First-principles data

Task: estimate the PBEsol result for a Mn-for-Rh substitution in Fe5RhPt2 in I4/mmm (1 in 4).
Answer: DOS within ~0.4 eV of E_F 1.205 states/eV per atom, spin polarization near the Fermi level -17.74 %, total spin moment m_s of the cell 59.31 μ_B and maximum atom-resolved spin moment 2.935 μ_B

Q: What does r2SCAN-L give for a C-for-B substitution in Sc2NbB6 in P6/mmm (5.56% C)?
A: The DOS within ~0.4 eV of E_F is 0.151 states/eV per atom.

Q: What does r2SCAN give for In5Ga2P3As4 in Cm?
A: The a is 7.218 Å, the cell parameter along the b axis is 4.167 Å and the length of lattice vector c is 24.03 Å.

Task: estimate the r2SCAN result for Pd2Co3NiSn8 in P1.
Answer: mean separation ⟨d⟩ between cobalt and its 10 closest neighbors 2.674 Å

Q: What does PBEsol give for the (010) FrPbBi surface in Imm2 (7.2 Å film)?
A: The E_surf is 0.2 J/m^2.

Q: What does mBEEF give for Mg7TiH16 in Fm-3m (remark: doubtful)?
A: The spin polarization near the Fermi level is -45.15 %.

Task: estimate the PBEsol result for the (110) Hf2MoRu surface in P4/mmm (9.1 Å film).
Answer: DOS within ~0.2 eV of E_F 1.233 states/eV per atom

Q: What does HSE06 give for a neutral Al vacancy defect in Y4Zn3Al in Pmmm (32-atom cell, from the pure elements) (remark: doubtful: it includes the strain energy of another functional's geometry)?
A: The defect formation energy is 1.8 eV.

Q: What does HSE12 give for an atomically thin sheet of 1T-tantalum carbosulfide in P-3m1 (3 layers)?
A: The DOS within ~0.2 eV of E_F is 0.191 states/eV per atom.

Q: What does PBEsol give for a Ba-for-La substitution in CaLa2CoBi in P2/m (1 in 12)?
A: The ΔE_sub is 0.5 eV.

Q: What does HSE06 give for a Br-for-O substitution (site 1 of 3) in Ag2BiO3 in Pnn2 (1 in 12)?
A: The calculated widest gap in the density of states around E_F is 0.962 eV, the calculated highest occupied to lowest unoccupied eigenvalue gap is 0.865 eV, the total spin moment m_s of the cell is 1 μ_B and the maximum atom-resolved spin moment is 0.187 μ_B.
Measurements on Ag2BiO3 (Pnn2) find an optical gap of 1.25 eV (roughly, at an unstated temperature, by spectroscopic ellipsometry, on a polycrystal).

Task: estimate the LDA result for the (100) Hg3STe2 surface in Imm2 (4.5 Å film).
Answer: ionization potential 5.3 eV